Computed values

LiTaSe$_{2}$ (space group #160) | DFT (r2SCAN) | shear modulus: 50 GPa | Young's modulus: 123 GPa
BaAgCuS2 (space group P4/nmm) | DFT (r2SCAN) | magnetic moment: 0.0 μB per atom
Yb$_{2}$Sn (space group #194) | DFT (r2SCAN) | volume: 28 Å³ per atom; vs measured: volume = 29.41 Å³/atom (diffraction)
YU$_{4}$N$_{5}$ (space group #129), no spin | DFT (r2SCAN) | shear modulus: 84.2 GPa | Young's modulus: 224 GPa
LuIr$_{2}$Ge$_{2}$ (space group #129) | DFT (PBE) | formation energy: -0.7 eV per atom
SrSiB$_{2}$O$_{6}$ (space group #9) | DFT (PBE) | calculated band gap: 5.1 eV
LaPtSb (space group #186) | DFT (r2SCAN) | formation energy: -1.3 eV per atom
ScNi4As2 (space group P42/mnm) | PBEsol+DMFT at 600 K with a fixed double counting, paramagnetic | paramagnet's gap by DMFT: 0.0 eV | mass enhancement by DMFT: 1.4 | electronic heat capacity coefficient γ by DMFT, per formula unit: 12.3 mJ/(mol K²) | largest instantaneous local moment along one axis by DMFT: 0.99 μB | paramagnet's largest lasting local moment along one axis by DMFT: 0.1 μB
IrSbP (space group #18) | hybrid DFT (HSE06) | calculated least direct gap: 1.28 eV
NaLi2AlH6 (space group R3) | DFT (r2SCAN) | density: 1.25 g/cm³ | energy above competing phases: 14 meV/atom | cohesive energy: 2.49 eV/atom
P$_{4}$S$_{4}$ (space group #36) | r2SCAN+D4 | magnetic moment: 0.0 μB per atom
Ni$_{6}$GaP$_{2}$ (space group #189) | DFT (r2SCAN) | magnetic moment: 0.0 μB per atom
NbNi$_{3}$ (space group #59) | DFT (PBE) | magnetic moment: 0.0 μB per atom
KTlS$_{2}$ (space group #140) | hybrid DFT (HSE06) | calculated band gap: 2.4 eV
FeBrCl (space group #82) | r2SCAN+U | density: 3.85 g/cm³ | energy above competing phases: 5 meV/atom
NaPF$_{6}$ (space group #132) | DFT (r2SCAN) | density: 3.02 g/cm³ | cohesive energy: 4.15 eV/atom; vs measured: NaPF6 (Fm-3m): density = 2.369 g/cm³ (298 K)
MnCoAs (space group #189) | r2SCAN+rVV10 | shear modulus: 65 GPa | Young's modulus: 170 GPa
Cs2AgSb (space group Cmcm), no spin | DFT (r2SCAN) | volume: 43 Å³ per atom
Cu$_{3}$TiS$_{3}$I (space group #160) | DFT (PBE) | calculated band gap: 1.2 eV
SmCrC2 (space group Amm2) | DFT (r2SCAN) | volume: 14 Å³ per atom
CrPSe$_{2}$S (space group #43) | DFT (PBE) | formation energy: -0.3 eV per atom
BaSrAsI (space group R3m) | DFT (r2SCAN) | calculated band gap: 1.7 eV
KReBr$_{4}$Cl$_{2}$ (space group #15) | DFT (r2SCAN) | largest atomic moment: 1.33 μB | magnetisation: 0.10 T | size of the spin polarisation at Fermi level: 100 % | lead of parallel spins over the best other order: 3 meV per magnetic atom
MnCrO$_{4}$ (space group #109) | DFT (r2SCAN) | formation energy: -2.1 eV per atom
Sc$_{2}$OsCu (space group #225) | DFT (r2SCAN) | volume: 17 Å³ per atom
Fe$_{2}$CoPd (space group #225) | DFT (PBE) | formation energy: 0.1 eV per atom
Na3SrMnO5 (space group P1), double counting: following, kelvin: 1200 | PBEsol+DMFT at 1200 K, paramagnetic | paramagnet's gap by DMFT: 0.7 eV | paramagnet's largest lasting local moment along one axis by DMFT: 2.1 μB | largest instantaneous local moment along one axis by DMFT: 2.48 μB
MnBr (space group R-3m), transition: Néel | PBE force theorem | Curie-Weiss temperature by the force theorem: -439 K | magnon bandwidth by the force theorem: 85 meV | magnon speed by the force theorem: 23.6 km/s
CPNBr$_{2}$ (space group #4) | r2SCAN+D4 | magnetic moment: 0.0 μB per atom
KZnSb (space group #194) | DFT (PBE) | calculated least direct gap: 0.42 eV
Li$_{3}$MgCd$_{2}$P$_{3}$ (space group #119) | hybrid DFT (HSE06) | calculated least direct gap: 1.96 eV
TbMnC$_{2}$ (space group #38), double counting: fixed, kelvin: 600 | PBEsol+DMFT at 600 K with a fixed double counting (remark: 4f levels left out) | magnetic ions' share of the states at the poorer edge of the gap by DMFT, taken as 0 if there is no gap or a wide band sets it: 0.0 %